With PET-OMat-S (machine-learned potential), we obtain for AgFeSe<sub>4</sub>Sn (Imma, no. 74) a formation energy from the elements of -0.26 eV per atom.
Calculations on Be<sub>4</sub>FeSi (F-43m, no. 216) with PBEsol yield a formation energy from the elements of -0.28 eV per atom.
Calculations on C<sub>2</sub>NbSi (R3m, no. 160) with rSCAN yield a formation energy from the elements of 0.03 eV per atom.
With PBEsol+D3, we obtain for C<sub>6</sub>H<sub>28</sub>N<sub>6</sub>S<sub>6</sub>Pb<sub>2</sub> (P-1, no. 2) (remark: doubtful: it includes the strain energy of another functional's geometry) a formation energy from the elements of -0.30 eV per atom.
Calculations on Mg3YLu2Pd2Au (Amm2) with r2SCAN yield a formation energy from the elements of -0.70 eV per atom.
Calculations on rutile-type O<sub>2</sub>Si with RPA@r²SCAN yield a formation energy from the elements of -2.94 eV per atom. When it is measured, the formation enthalpy is -874.4 kJ/mol, or -3.0207 eV/atom (stishovite, 298 K).
Calculations on AlCo<sub>2</sub>GaMn<sub>2</sub>Pd<sub>2</sub> (P-4m2, no. 115) with PET-OMat-S (machine-learned potential) yield a formation energy from the elements of -0.37 eV per atom.
Calculations on PdS<sub>2</sub>Se<sub>4</sub>V<sub>2</sub> (C2/m, no. 12) with r2SCAN (remark: doubtful: it includes the strain energy of another functional's geometry) yield a formation energy from the elements of -0.67 eV per atom.
Calculations on LaSb2 (P4/nmm) with AM05 (remark: doubtful: it includes the strain energy of another functional's geometry) yield a formation energy from the elements of -0.81 eV per atom. Measurements on LaSb2 (Cmce) find a formation enthalpy of -276 kJ/mol (300 K, direct-reaction isoperibol calorimetry).
Calculations on AgFe<sub>4</sub>Hf (F-43m, no. 216) with PET-OMat-S (machine-learned potential) yield a formation energy from the elements of -0.06 eV per atom.
With LDA, we obtain for AgF<sub>6</sub>Rb (R-3, no. 148) (remark: doubtful: it includes the strain energy of another functional's geometry) a formation energy from the elements of -1.50 eV per atom.
With PBEsol+D3(BJ), we obtain for Cd<sub>4</sub>S<sub>3</sub>Se (Pmn2<sub>1</sub>, no. 31) (remark: doubtful: it includes the strain energy of another functional's geometry) a formation energy from the elements of -0.62 eV per atom.
Calculations on Bi<sub>2</sub>O<sub>7</sub>Sr<sub>2</sub> (C2/m, no. 12) with SCAN+rVV10 yield a formation energy from the elements of -1.69 eV per atom.
With r2SCAN, we obtain for CrRu<sub>5</sub> (Cmmm, no. 65) (remark: doubtful: it includes the strain energy of another functional's geometry) a formation energy from the elements of 0.18 eV per atom.
With MACE-MPA-0 (machine-learned potential), we obtain for CuS<sub>2</sub>Sb (R3m, no. 160) a formation energy from the elements of -0.03 eV per atom. Experiment gives CuS2Sb (Pnma) a formation enthalpy of -126.9 kJ/mol, or -0.3288 eV/atom (powder, 298 K, EMF with a Cu+ solid electrolyte).
With revTPSS, we obtain for antiperovskite Cu<sub>4</sub>N a formation energy from the elements of 0.36 eV per atom.